First-principles data

In5PAs4 (I-4), (001) in-plane biaxial strain of -2% by GFN1-xTB (tight binding) (remark: without LO-TO splitting) → highest optical phonon frequency at Γ 337 cm⁻¹
SnSiO4 (P21) by MACE-MPA-0+D3(BJ) (machine-learned potential) (remark: without LO-TO splitting) → highest optical phonon frequency at Γ 1041 cm⁻¹
AlCu (P-6m2), -1% uniaxial strain along [1-100] by EAM (force field) (remark: without LO-TO splitting) → highest optical phonon frequency at Γ 305 cm⁻¹
InBPSb (R3m) by PET-OMat-S (machine-learned potential) (remark: without LO-TO splitting) → highest optical phonon frequency at Γ 662 cm⁻¹
In4GaAs5 (R3m) by MACE-MPA-0 (machine-learned potential) (remark: without LO-TO splitting) → highest optical phonon frequency at Γ 233 cm⁻¹; vs measured: In0.8Ga0.2As (alloy, F-43m): highest zone-centre phonon = 250 cm⁻¹ (far-infrared reflectivity)
WMoO6 (P4cc), -2.4% biaxial strain in the (001) plane, other dimensions held by PBEsol (remark: without LO-TO splitting) → highest optical phonon frequency at Γ 1044 cm⁻¹
fluorite-type AuGa2 by PBE (remark: without LO-TO splitting) → highest optical phonon frequency at Γ 137 cm⁻¹
SiGe (Pmma), +1% biaxial strain in the (001) plane, other dimensions held by PBE (remark: without LO-TO splitting) → highest optical phonon frequency at Γ 456 cm⁻¹; vs measured: Si0.5Ge0.5 (diamond-type random alloy, Fd-3m): highest zone-centre phonon = 490 cm⁻¹ (film, 300 K, Raman scattering)
Ru3Ag (Cmmm) by MACE-MPA-0 (machine-learned potential) (remark: without LO-TO splitting) → highest optical phonon frequency at Γ 199 cm⁻¹
InGaS2 (P-6m2) by MACE-MPA-0+D3(BJ) (machine-learned potential) (remark: without LO-TO splitting) → highest optical phonon frequency at Γ 329 cm⁻¹
1T-titanium(IV) telluride by r²SCAN+rVV10 (remark: without LO-TO splitting) → highest optical phonon frequency at Γ 270 cm⁻¹
NiC6 (P6/mmm) by GFN1-xTB (tight binding) (remark: without LO-TO splitting) → highest optical phonon frequency at Γ 1434 cm⁻¹